We ran PET-OMat-S (machine-learned potential) on NiPtFe2 (Pmmm) and found that its bulk modulus is 177 GPa.
We ran LAK on the (1 1 0) surface of half-Heusler PtYSb (9.2 Å thin film) (remark: doubtful: it includes the strain energy of another functional's geometry) and found that its surface energy is 1.06 J/m².
When W substituting for Nb (site 1 of 2) in TaNbSi4 (P2) (1 in 6) is calculated with PBE, the density of states within about 0.4 eV of the Fermi level is 0.310 states/eV per atom.
We ran LDA on CrVB4 (Immm) (remark: doubtful: it includes the strain energy of another functional's geometry) and found that its energy of mixing from VB2 and CrB2 in the P6/mmm structure is -5.916 meV/atom.
When HfMoSi (Pnma) is calculated with PBE (remark: doubtful: it includes the strain energy of another functional's geometry), the formation energy is -0.69 eV per atom.
When MoW3S8 (Imm2) is calculated with r2SCAN (remark: doubtful), the mean electron effective mass is 0.55 electron masses.
We ran r2SCAN on the V_B^0 defect in W2B (I4/mcm) (24-atom host supercell) and found that its mean outward shift of the defect site's first shell of neighbours is -0.031 Å and its largest shift of a host atom is 0.056 Å.
When Bi2O2Se (Fmmm) is calculated with PBE, the volume is 19.5 Å³ per atom. Experiment gives Bi2O2Se (I4/mmm) a volume of 18.49 Å³/atom (diffraction).
When the V_Re^0 defect in hcp Re (P63/mmc) (36-atom host supercell) is calculated with PBE, the mean outward shift of the defect site's first shell of neighbours is -0.023 Å and the largest shift of a host atom is 0.038 Å.
When the (0 0 1) surface of CuCo4 (Immm) (12.2 Å thin film) is calculated with r2SCAN, the density of states within about 0.2 eV of the Fermi level is 0.812 states/eV per atom, the spin polarisation near the Fermi level is -62.69 % and the largest spin moment on one atom is 1.934 μB.
When the (1 0 0) surface of Pd2LaSb2 (P4/nmm) (6.9 Å thin film) is calculated with LDA, the mean distance to the nearest neighbour is 2.716 Å, the distance between the film's outermost nuclei is 5.246 Å and the shortest distance between two atoms is 2.525 Å.
We ran HSE06 on an atomically thin sheet of rhombohedral GeSe (R3m) (3L) (remark: doubtful: the step to a band edge, which was taken from another method's bands, may not hold here) and found that its work function is 5.14 eV. As measured, GeSe (Pnma) has a work function of 5.27 eV (photoemission).
We ran PBE0@PBE on the (1 0 0) surface of LaSi2NbO8 (I-4m2) (7.0 Å thin film) and found that its electron affinity is 3.57 eV.
When LiBS2 (I-42d) is calculated with PBE, the shear modulus (Hill average) is 38.74 GPa, the Young's modulus (Hill average) is 98.40 GPa, the elastic constant C11 is 133.9 GPa, the elastic constant C12 is 32.50 GPa, the elastic constant C13 is 57.50 GPa and the elastic constant C33 is 84.23 GPa.
We ran PBEsol on the (1 0 0) surface of GaTlTe2 (I4/mcm) (12.5 Å thin film) and found that its electron affinity is 4.62 eV.
When Au substituting for Pt in CoPtNiAl3 (C2/m) (1 in 4) is calculated with r2SCAN (remark: doubtful: it includes the strain energy of another functional's geometry), the substitution energy is 1.68 eV.